Simulation summary

Experimentally, LaAlO3 (R-3c) has a refractive index of 2 (at 1240 nm, spectroscopic ellipsometry). Within HSE06+BSE, lanthanum aluminum oxide in P2$_{1}$/m is found to have a n$_{BSE}$(589 nm) of 1.933.
Within r2SCAN+rVV10, AlFN in C2/m (remark: doubtful: the gap is so narrow that the bands may be inverted) is found to have a harmonic average of the effective mass of holes over crystal directions of 0.146 m_e.
Within PET-OMAD-S (machine-learned potential), copper selenophosphate in I$\bar{4}$2m is found to have a Voigt–Reuss–Hill shear modulus of 27.49 GPa, a VRH-averaged elastic modulus E of 73.37 GPa, a stiffness matrix element C11 of 97.85 GPa, a stiffness matrix element C12 of 62.38 GPa, a stiffness matrix element C13 of 62.93 GPa and a stiffness matrix element C33 of 93.73 GPa.
Na$_{9}$PTe$_{3}$ in Pm$\bar{3}$m was studied in PBEsol, where its minimum optical phonon frequency ω$_{min}$ at the Γ point (imaginary modes negative) equals 50.45 cm-1 and its refractive index difference n$_{e}$ − n$_{o}$ equals 0.000.
ordered Zn$_{0.6}$Hg$_{0.4}$S$_{0.8}$Te$_{0.2}$ in Imm2 (+1.6% biaxial strain in the (001) plane, other dimensions held) was studied in Stillinger-Weber (force field), where its E$_{strain}$ equals 6.472 meV atom⁻¹ and its mean in-plane normal stress in the tension-positive convention equals 2.649 GPa.
Within r2SCAN, ordered Mo$_{0.5}$W$_{0.5}$FeAs$_{2}$ in Pm is found to have an atomic volume of 15.5 Å³ per atom.
Within PET-MAD-S 1.6 (machine-learned potential), Br$_{6}$TiZn in R$\bar{3}$ is found to have a Voigt–Reuss–Hill shear modulus of 15.13 GPa, a VRH-averaged elastic modulus E of 38.40 GPa, a stiffness matrix element C11 of 43.94 GPa, a stiffness matrix element C12 of 13.22 GPa, a stiffness matrix element C13 of 18.22 GPa and a stiffness matrix element C33 of 70.00 GPa.
TiCr5Al2 in P-4m2 (on the lattice of TiCr5Ga2) was studied in revTPSS, where its electronic density of states near the Fermi level (within about 0.2 eV) equals 0.752 states/eV per atom.